Simulation summary

When a (001) slab of BaAsF (Cmcm, no. 63) (8.7 Å film) is calculated with r²SCAN, the surface energy σ is 0.4 J/m2. We ran GGA-PBEsol on a neutral Au-on-In antisite in SrAu4ZnIn (I-4m2) (28-atom cell, from the pure elements) and found that its ΔE_f is 0.2 eV. We ran LDA on a (10-11) slab of CdPbO₃ (R-3, no. 148) (9.3 Å film) and found that its ionization energy is 6.8 eV. When a Sb atom occupying a Te lattice site (Sb_{Te}) (site 2 of 4) in BaCu₆SeTe₆ (P2, no. 3) (1 in 12) is calculated with SevenNet-0+D3(BJ) (machine-learned potential), the substitutional energy is 0.4 eV. When a neutral Zn monovacancy (V_{Zn}) (site 2 of 6) in MgZn₆Se₅Te₂ (R3m, no. 160) (42-atom cell) is calculated with r²SCAN (remark: doubtful), the total magnetic moment per cell is 0.222 Bohr magnetons and the maximum atom-resolved spin moment is 0.042 Bohr magnetons. We ran HSE06 on a (100) slab of MnAl (Pmma, no. 51) (8.5 Å film) (remark: doubtful: it includes the strain energy of another functional's geometry) and found that its surface energy σ is 1.3 J/m2. When AgGaS₂ (I4/mcm, no. 140) is calculated with GGA-PBEsol, the mean atomic volume is 19 Å³ per atom. When AgGaS2 (I-42d) is measured, the volume is 21.15 Å³/atom (diffraction). We ran HSE06 on the (10-10) surface of TiNb2Mo4Al (R-3m) (3.9 Å film) (remark: doubtful: it includes the strain energy of another functional's geometry) and found that its surface energy σ is 2.5 J/m2. We ran r2SCAN-L on a (11-20) slab of hexagonal C40 TiSi₂ (8.6 Å film) and found that its calculated E_g is 0.0 eV. Measurements on bulk TiSi2 (Fddd) find a band gap of 0 eV (a metal, no gap). When the (010) surface of Zr5TiZn6 (Cmmm) (6.9 Å film) is calculated with HSE12 (remark: doubtful), the average DOS within approximately ±0.2 eV of the Fermi level is 0.510 states/eV per atom. When a (010) slab of CsI₂Br (Pnma, no. 62) (13.1 Å film) is calculated with HISS+SOC, the ionization energy is 6.5 eV. We ran LDA on a (311) slab of Po (Pm-3m, no. 221) (7.0 Å film) and found that its E_vac − E_F is 5.2 eV.